Simulation summary

Calculations on AcOH (F-43m, #216) with HSE06 hybrid DFT yield a calculated E_g^dir of 5.082 eV. With HSE03, we obtain for an Y2OS2(001) slab (P21/c, #14) (6.7 Å thick film) a calculated E_g^dir of 3.269 eV. Calculations on a La2YIn3Te6(010) slab (C2/m, #12) (13.3 Å thick film) with HSE06 hybrid DFT yield a calculated E_g^dir of 1.302 eV. Calculations on a trigonal Li2ZrF6(11-20) slab (5.0 Å thick film) with r²SCAN+D3(BJ)-ATM yield a calculated E_g^dir of 7.099 eV. Calculations on an InGa2As3(110) slab (C2221, #20) (11.0 Å thick film) with HISS yield a calculated E_g^dir of 1.777 eV. With HISS+SOC, we obtain for RuOsTe4 (P2/m, #10) a calculated E_g^dir of 1.826 eV. Calculations on a CsMgI3(10-10) slab (P63/mmc, #194) (21.1 Å thick film) with sX-LDA yield a calculated E_g^dir of 3.848 eV. When bulk CsMgI3 (CsNiCl3 type, P63/mmc) is measured, the band gap is 4.8 eV (approximate value). Calculations on a CdZn4S2Te3(010) slab (Cm, #8) (6.2 Å thick film) with HISS yield a calculated E_g^dir of 3.132 eV. Calculations on a sheet of Hf2SSe3 (Pmn21) (1 layer) with HSE06+D3 yield a calculated E_g^dir of 1.443 eV and a reciprocal of the direction-averaged inverse hole effective mass of 0.204 m₀. As measured, bulk Hf2SSe3 (alloy, P-3m1) has a band gap of 1.35 eV (300 K, optical absorption edge). With r²SCAN+D3(BJ), we obtain for an In5NP3As(010) slab (Cm, #8) (6.1 Å thick film) a calculated E_g^dir of 1.254 eV. With HISS, we obtain for Na4CdAs2 (R-3m, #166) a calculated E_g^dir of 1.461 eV. Calculations on SrAl2As2 (P63/mmc) with HSE06 hybrid DFT yield a calculated E_g^dir of 1.366 eV and a reciprocal of the direction-averaged inverse hole effective mass of 0.179 m₀. Calculations on a sheet of InSbTe3 (Pnma, #62) (1-layer) with HSE06+D3(BJ) yield a calculated E_g^dir of 1.500 eV and a reciprocal of the direction-averaged inverse hole effective mass of 0.340 m₀. Calculations on an InSnI3(001) slab (C2/m, #12) (11.6 Å thick film) with HSE06 hybrid DFT yield a calculated E_g^dir of 2.265 eV. Calculations on a Cs5CuBi2(11-20) slab (R-3m, #166) (12.9 Å thick film) with HSE06 hybrid DFT yield a calculated E_g^dir of 0.562 eV. Calculations on LaYO3 (P6/mmm) with HSE12 yield a calculated E_g^dir of 3.604 eV.